Calculated properties

Compound & Symmetry & System & Method & Remark & Result & experiment \\
\hline
K2NiPbN6O12 & Fm-3 & - & HSE06 & - & computed maximum gap around the Fermi energy 3.427 eV; computed gap between the highest occupied and lowest unoccupied levels 3.427 eV; highest spin magnetic moment among all atomic sites 1.646 μ_B & - \\
Zn$_2$CdMg$_2$S$_5$ & I-4m2, #119 & - & r2SCAN & - & computed maximum gap around the Fermi energy 2.814 eV; computed gap between the highest occupied and lowest unoccupied levels 2.814 eV & - \\
RbScGeBr6 & P312 & Ti substituting for Sc, 1 in 6 & HSE06 & doubtful & computed maximum gap around the Fermi energy 2.536 eV & - \\
MgGeAs2 & I-42d & V substituting for Mg, 1 in 10 & HSE06 & doubtful & computed maximum gap around the Fermi energy 0.995 eV & - \\
CuAlTe2 & I-42d & Ag substituting for Al, 6.25% Ag & vdW-DF-C09 & - & computed maximum gap around the Fermi energy 1.207 eV; computed gap between the highest occupied and lowest unoccupied levels 0.000 eV & undoped CuAlTe2 (chalcopyrite, I-42d): band gap 2.06 eV (300 K) \\
CsC & P31m, #157 & neutral carbon interstitial (C$_\text{i}$), 36-atom cell & r²SCANh & - & computed maximum gap around the Fermi energy 2.156 eV; computed gap between the highest occupied and lowest unoccupied levels 2.156 eV & - \\
Sn$_3$Zr$_2$S$_{10}$ & P-3m1, #164 & - & HSE06+D3(BJ) & - & computed maximum gap around the Fermi energy 1.790 eV; computed gap between the highest occupied and lowest unoccupied levels 1.790 eV & - \\
SnSrO$_3$ & P2$_1$/m, #11 & phosphorus at the oxygen position (P$_\text{O}$) (site 2 of 3), 1 in 18 & LDA & doubtful & computed maximum gap around the Fermi energy 0.842 eV & undoped SnSrO3 (Pnma): band gap 3.9 eV (powder, 295 K, UV-Vis-NIR reflectance) \\
TiCsO$_6$I & P312, #149 & neutral cesium interstitial (Cs$_\text{i}$), 27-atom cell & LDA & - & computed maximum gap around the Fermi energy 1.686 eV; computed gap between the highest occupied and lowest unoccupied levels 0.000 eV & - \\
beta-AlAgO$_2$ & - & - & r²SCANh & - & computed maximum gap around the Fermi energy 2.116 eV; computed gap between the highest occupied and lowest unoccupied levels 2.116 eV & optical gap 2.8 eV (give or take 0.1, at an unstated temperature, by diffuse reflectance, on a powder) \\
CuK$_4$RbO$_2$Se & P4/mmm, #123 & neutral rubidium vacancy (V$_\text{Rb}$), 36-atom cell & LDA+U & - & computed maximum gap around the Fermi energy 1.690 eV; computed gap between the highest occupied and lowest unoccupied levels 0.000 eV & - \\
CsH$_6$AsC$_2$Se$_2$ & C2/c, #15 & silicon at the arsenic position (Si$_\text{As}$), 1 in 4 & evGW0@r²SCAN & doubtful & computed maximum gap around the Fermi energy 3.211 eV & - \\
CsNbP2O8 & C2/m & - & DD-RSH-CAM & - & computed maximum gap around the Fermi energy 6.620 eV; computed gap between the highest occupied and lowest unoccupied levels 6.620 eV & - \\
Hg$_2$CdS$_3$ & C2, #5 & neutral interstitial copper atom (Cu$_\text{i}$), 24-atom cell & rVV10 & - & computed maximum gap around the Fermi energy 0.498 eV; computed gap between the highest occupied and lowest unoccupied levels 0.000 eV & - \\
GaIn$_3$Se$_2$S$_2$ & Pm, #6 & - & r²SCAN+D3(BJ) & - & computed maximum gap around the Fermi energy 1.034 eV; computed gap between the highest occupied and lowest unoccupied levels 1.034 eV & - \\
γ-GaSe & R3m & Ta substituting for Ga (site 2 of 2), 1 in 14 & M08-HX & - & computed maximum gap around the Fermi energy 3.445 eV; computed gap between the highest occupied and lowest unoccupied levels 3.445 eV; total spin magnetic moment of the cell 2 μ_B; highest spin magnetic moment among all atomic sites 1.266 μ_B & undoped GaSe (R3m): band gap 2.0 eV \\
AlPSe$_3$ & C2/m, #12 & - & LDA & - & computed maximum gap around the Fermi energy 0.473 eV; computed gap between the highest occupied and lowest unoccupied levels 0.473 eV & - \\
Cs$_2$PoCl$_2$Br$_4$ & I4/mmm, #139 & sulfur at the bromine position (S$_\text{Br}$), 1 in 16 & r²SCAN+rVV10 & - & computed maximum gap around the Fermi energy 1.874 eV; computed gap between the highest occupied and lowest unoccupied levels 0.675 eV & - \\
tetradymite-type Sb2SeTe2 & R-3m & Be substituting for Sb, 1 in 14 & r²SCAN+D3(BJ) & - & computed maximum gap around the Fermi energy 0.591 eV; computed gap between the highest occupied and lowest unoccupied levels 0.000 eV & undoped Sb2SeTe2 (R-3m): band gap 0.34 eV (296 K, optical transmission) \\
Cd$_8$S$_2$Se$_5$Te & Cm, #8 & neutral tellurium on the selenium site (Te$_\text{Se}$) (site 5 of 5), 32-atom cell & PBEsol & - & computed maximum gap around the Fermi energy 0.290 eV; computed gap between the highest occupied and lowest unoccupied levels 0.290 eV & - \\
La2Sn2O7 & Fd-3m & - & HSE06 & - & computed maximum gap around the Fermi energy 4.399 eV; computed gap between the highest occupied and lowest unoccupied levels 4.399 eV & band gap 4.3 eV (pyrochlore) \\
antifluorite Li$_2$O & - & potassium at the lithium position (K$_\text{Li}$), 1 in 32 & r²SCAN+D4 & - & computed maximum gap around the Fermi energy 5.757 eV; computed gap between the highest occupied and lowest unoccupied levels 5.757 eV & undoped Li2O (Fm-3m): band gap 8.0 eV (single crystal) \\
Zn$_4$Mg$_3$Se$_7$ & R3m, #160 & arsenic at the selenium position (As$_\text{Se}$) (site 7 of 7), 1 in 21 & r2SCAN & - & computed maximum gap around the Fermi energy 1.192 eV; computed gap between the highest occupied and lowest unoccupied levels 0.249 eV & - \\
MoW$_4$S$_{10}$ & R3m, #160 & neutral sulfur vacancy (V$_\text{S}$) (site 6 of 10), 45-atom cell & HSE06+D3(BJ) & doubtful & computed maximum gap around the Fermi energy 0.561 eV & - \\